Experiment gives unstrained BaSi (Cmcm) a volume of 30.97 Å³/atom (diffraction).
Task: estimate the SevenNet-0 (machine-learned potential) result for BaSi (barium monosilicide) (space group Cmcm) (+3% biaxial strain in the (001) plane).
Answer: volume per atom 32.9 Å³ per atom

Q: What does PBE+U give for Ba3CoTa2O9 (space group C2/m)?
A: The heat of formation is -3.20 eV atom⁻¹.